First-principles data

Calculations on tetragonal BaTiO3(100) on top of rock-salt LiF(100) with r²SCAN+rVV10 yield a work of separation of 1.32 J/m² and a shortest distance across of 2.10 Å.
With r²SCAN+rVV10 with HSE06 band edges, we obtain for Pmmn Ag3Sn(100) on Cmcm KCuO2(110) (remark: this method failed a lab check: a barrier's change between two metals on one substrate) an electron barrier of 0.502 eV and a hole barrier of 2.44 eV.
Calculations on fcc Al(100) on top of orthorhombic SrHfO3(010) with r²SCAN+rVV10 yield a shortest distance across of 1.87 Å and an interface dipole of 1.87 eV.
Calculations on cubic YB12(100) on top of fcc Cu(100) with r²SCAN+rVV10 yield a work of separation of 3.03 J/m², a shortest distance across of 2.03 Å and a contact potential of 0.631 eV.
With r²SCAN+rVV10, we obtain for cubic LaRh2(111) on top of rhombohedral MoS2(0001) (remark: this method failed a lab check: work of separation) a work of separation of 1.75 J/m².
Calculations on P63/mmc CrSb(10-10) on Fm-3m LiF(100) with r²SCAN+rVV10 with HSE06 band edges (remark: this method failed a lab check: a barrier's change between two metals on one substrate) yield an electron barrier of 7.05 eV and a hole barrier of 4.80 eV.
With r²SCAN+rVV10 with HSE06 band edges, we obtain for Fm-3m NiO(100) on Fd-3m Si(100) a valence offset (film less substrate) of -1.98 eV and a conduction offset (film less substrate) of 1.53 eV.
With r²SCAN+rVV10, we obtain for Pnma BaBr2(001) on P63/mmc MoSe2(0001) a work of separation of 0.276 J/m², a shortest distance across of 3.44 Å and an interface dipole of 0.200 eV.
Calculations on P63/mmc Mg(0001) on F-43m CdS(111)A with r²SCAN+rVV10 with HSE06 band edges (remark: this method failed a lab check: a barrier's change between two metals on one substrate) yield an electron barrier of 0.234 eV and a hole barrier of 1.88 eV.
With DFT-r2SCAN, we obtain for C49 TiSi2 [#63] a bulk modulus of 135 GPa. In experiments on TiSi2 (Fddd), the bulk modulus is 148.9 GPa (single crystal, Hill average of Nakamura's measured elastic constants).
With DFT-r2SCAN, we obtain for VNi9Al2 [#123] a work of adhesion to MgO(001) by r2SCAN of 0.66 J/m².
Calculations on the hexagonal WSe2(0001)/rhombohedral CaPdF6(01-12) heterojunction with r²SCAN+rVV10 with HSE06 band edges yield a valence offset (film less substrate) of 3.71 eV and a conduction offset (film less substrate) of 0.686 eV.
With r²SCAN+rVV10 with HSE06 band edges, we obtain for cubic CoSi2(111)/chalcopyrite AgGaTe2(101) (remark: this method failed a lab check: a barrier's change between two metals on one substrate) an electron barrier of 0.252 eV and a hole barrier of 0.806 eV.
Calculations on Pm-3m VRh3(110) on Fm-3m ZrO2(110) with r²SCAN+rVV10 yield a shortest distance across of 1.85 Å and an interface dipole of 1.50 eV.
With r²SCAN with HSE06 band edges, we obtain for the interface between AlSc and amorphous Al2O3 (remark: a learned potential made the glass; doubtful) a hole barrier of 4.84 eV.
With r²SCAN+rVV10, we obtain for fcc Ag(100) on top of anti-Ruddlesden-Popper Ca4P2O(001) a shortest distance across of 2.76 Å and an interface dipole of 1.95 eV.
Calculations on P4/mmm MnGa(001) on R-3m Ti8C5(01-12) with r²SCAN+rVV10 yield a work of separation of 3.07 J/m² and a shortest distance across of 2.05 Å.
Calculations on tetragonal CoPt(001)/cubic Mg3NF3(100) with r²SCAN+rVV10 with HSE06 band edges (remark: this method failed a lab check: a barrier's change between two metals on one substrate) yield an electron barrier of 3.08 eV and a hole barrier of 2.40 eV.
With r²SCAN+rVV10 with HSE06 band edges, we obtain for the tetragonal CuAlSe2(110)/rhombohedral RbLaS2(10-11) heterojunction a valence offset (film less substrate) of 0.527 eV and a conduction offset (film less substrate) of -0.591 eV.
With r²SCAN+rVV10, we obtain for cubic Fe(100) on top of fcc Ag(100) a work of separation of 3.09 J/m², a shortest distance across of 2.76 Å and a contact potential of -0.494 eV.
With r²SCAN+rVV10, we obtain for C15 LuIr2(111) on top of orthorhombic Ba5Sb4(201) (remark: this method failed a lab check: work of separation) a work of separation of 1.99 J/m².
With r²SCAN+rVV10, we obtain for zircon-type GdVO4(110) on top of α-CdP2(010) a work of separation of 0.483 J/m², a shortest distance across of 2.14 Å and an interface dipole of 0.521 eV.
With HSE06 + SOC, we obtain for a Zn0.6875Cd0.3125Se/Zn0.8125Cd0.1875Se0.5625Te0.4375 heterostructure on Zn0.75Cd0.25Se(001) an electron barrier from the first layer into the second of 0.387 eV, a hole barrier from the first layer into the second of -0.612 eV, a theoretical first layer's gap of 1.91 eV and a theoretical second layer's gap of 1.68 eV.
With an estimate of the branch point (r²SCAN), we obtain for Mg3Se2S [#9] a height of the branch point above the valence-band top of 2.24 eV.